Calculated properties

[DFT-r2SCAN] NaTi2O4 [No. 63]: density = 4.24 g/cc, signed distance to the hull of all other phases (positive above) = -17 meV atom⁻¹, E_coh = 6.14 eV/atom, D(EF) = 0.22 per eV per atom
[DFT-r2SCAN] KAlSiS4 [No. 125]: density = 1.99 g/cc, E_coh = 4.24 eV/atom
[r2SCAN+rVV10] BaSrSF2 [P4/nmm]: density = 4.69 g/cc, signed distance to the hull of all other phases (positive above) = 80 meV atom⁻¹, E_coh = 5.27 eV/atom
[DFT-r2SCAN] NaGaO2 [No. 227]: rigidity modulus = 95 GPa, E = 235 GPa
[r2SCAN+U] NiTa2O6 [No. 136]: volume per atom = 11.3 Å³ per atom [measured: volume 11.33 Å³/atom (diffraction)]
[DFT-r2SCAN] BaPd3Al2 [No. 191]: magnetization M = 0.00 Bohr magnetons per atom
[DFT-r2SCAN] Li2SrGe [No. 59]: heat of formation = -0.49 eV/atom
[r2SCAN+rVV10] NaCa2GdTe4 [No. 139]: magnetization M = 0.00 Bohr magnetons per atom
[DFT-r2SCAN] PrAlO3 [No. 167] (remark: 4f levels left out): calculated energy gap = 4.53 eV
[DFT-PBE] LiFeAs [No. 129]: maximum on-site magnetic moment = 1.54 μ_B, spontaneous magnetization = 0.00 T, abs((N_↑ − N_↓)/(N_↑ + N_↓)) at EF = 0.0 %, energy gain of the FM state over the most stable alternative spin configuration = -65 meV per magnetic atom
[DFT-PBE] W3Si4N9 [P-6m2]: volume per atom = 11.3 Å³ per atom
[PBE0] KClO4 [No. 88]: magnetization M = 0.00 Bohr magnetons per atom
[r2SCAN+U] CoGaAl2O6 [No. 146]: heat of formation = -2.51 eV/atom
[DFT-r2SCAN] Pt5Si2 [No. 166]: calculated energy gap = 0.00 eV
[DFT-HSE06] Sr3As4 [No. 43]: calculated Eg^dir = 1.40 eV
[DFT (LDA)] ZrIrSi [No. 62], compare: elements: LDA equilibrium volume = 15.50 Å³ per atom, E_f (LDA) = -1.176 eV/atom
[DFT-HSE06] KIn3S4 [No. 166]: calculated Eg^dir = 2.13 eV
[r2SCANh] CaMg2Sb2 [No. 164]: calculated Eg^dir = 2.44 eV, bandgap calculated with spin–orbit coupling (SOC) = 1.42 eV, density = 3.89 g/cc, signed distance to the hull of all other phases (positive above) = -99 meV atom⁻¹ [measured: density 3.95 g/cm³ (Al2CaSi2 type, direct density measurement)]
[DFT-r2SCAN] CsSrF3 [No. 227]: volume per atom = 23.7 Å³ per atom
[DFT-r2SCAN] LiBeP [No. 129]: rigidity modulus = 46.1 GPa, E = 112 GPa
[r2SCAN+rVV10] ThTe2 [P-3m1]: heat of formation = -1.34 eV/atom
[r2SCAN+U] HgCrF5 [No. 15]: heat of formation = -2.40 eV/atom
[DFT-PBE] Li3Cr5Te8 [No. 164]: magnetization M = 1.06 Bohr magnetons per atom
[r2SCAN+U] KFeMo2O8 [No. 164]: density = 3.48 g/cc, signed distance to the hull of all other phases (positive above) = -7 meV atom⁻¹ [measured: KFeMo2O8 (P-3c1): density 3.36 g/cm³ (directly measured density)]
[DFT-r2SCAN] CsPdO2 [No. 63]: rigidity modulus = 10 GPa, E = 28 GPa
[DFT-HSE06] 1T-Ta2CS2 [No. 164]: calculated energy gap = 0.00 eV
[r2SCAN+rVV10] CsSnBr3 [No. 204]: volume per atom = 38.3 Å³ per atom
[HSE06+D3] TiSnSe2S [Pnma]: heat of formation = -0.97 eV/atom
[DFT-PBE] Th2AsI2 [No. 166]: heat of formation = -1.25 eV/atom
[r2SCAN+rVV10] Cs2IrOCl5 [No. 63]: density = 4.39 g/cc, signed distance to the hull of all other phases (positive above) = 34 meV atom⁻¹, E_coh = 3.54 eV/atom
[DFT-PBE] Cs6Te2S [No. 136]: density = 2.96 g/cc, signed distance to the hull of all other phases (positive above) = 91 meV atom⁻¹, E_coh = 2.30 eV/atom
[the free ion's multiplets] YbNiSn [Pnma]: 300 K effective moment of the f-block ion in the free-ion limit = 4.5 μ_B